face-centered cubic zirconium was studied in PBE, where its mean atomic volume equals 23.3 Å^3/atom. Measurements on Zr (Im-3m) find a volume of 23.72 Å³/atom (diffraction).
Within PBE, BaGe (barium monogermanide) (space group Cmcm, #63) is found to have an average DOS within approximately ±0.2 eV of the Fermi level of 0.312 states/eV per atom and an average v$_{F}$ of 3.517 10⁵ m/s.
Within LDA, half-Heusler PdTiGe is found to have an elastic modulus C$_{44}$ of 81.15 GPa, a Voigt-Reuss-Hill Poisson ratio ν$_{VRH}$ of 0.340, a longitudinal wave speed c$_{L}$ in a polycrystal of 5.607 km/s, a polycrystalline transverse sound velocity of 2.762 km/s and a Θ$_{D}$ (elastic) of 362.4 K.
Within r2SCAN, SiGe (space group Pmma) (-1% biaxial strain in the (001) plane) is found to have a unit-cell parameter a of 3.882 Å, a lattice constant b of 3.887 Å, a c lattice constant of 5.583 Å, a calculated density of 3.971 g/cc, a mean nearest-neighbor separation of 2.374 Å and a minimum distance from Si to its nearest neighbors of 2.358 Å.